First-principles data

## LaAlTe2 (space group Pm), -1.2% uniaxial strain along [001]
r²SCAN results
remark: without LO-TO splitting
maximum zone-center phonon frequency (no LO-TO splitting): 283 cm⁻¹

## TaNi₆Sn (space group No. 123)
HSE results
remark: without LO-TO splitting
maximum zone-center phonon frequency (no LO-TO splitting): 260 cm⁻¹

## TaRhNi₄ (space group No. 216)
HSE results
remark: without LO-TO splitting
maximum zone-center phonon frequency (no LO-TO splitting): 430 cm⁻¹

## TiMnAu₄ (space group No. 12)
r²SCAN results
remark: without LO-TO splitting
maximum zone-center phonon frequency (no LO-TO splitting): 230 cm⁻¹

## SrSnBr₆ (space group No. 225)
r²SCAN results
remark: without LO-TO splitting
maximum zone-center phonon frequency (no LO-TO splitting): 201 cm⁻¹

## gadolinium vanadate (GdVO₄) (space group No. 125), -3% [110] uniaxial strain, lateral dimensions fixed
HSE results
remark: without LO-TO splitting
maximum zone-center phonon frequency (no LO-TO splitting): 862 cm⁻¹
expt.: unstrained GdVO4 (I41/a): highest zone-centre phonon 830 cm⁻¹ (Raman)

## Hf2SnS2Se4 (space group P3m1)
r2SCAN+D3(BJ) results
remark: without LO-TO splitting
maximum zone-center phonon frequency (no LO-TO splitting): 331 cm⁻¹

## A15 Nb₃Au, +1% equibiaxial strain in (110)
HISS results
remark: without LO-TO splitting
maximum zone-center phonon frequency (no LO-TO splitting): 272 cm⁻¹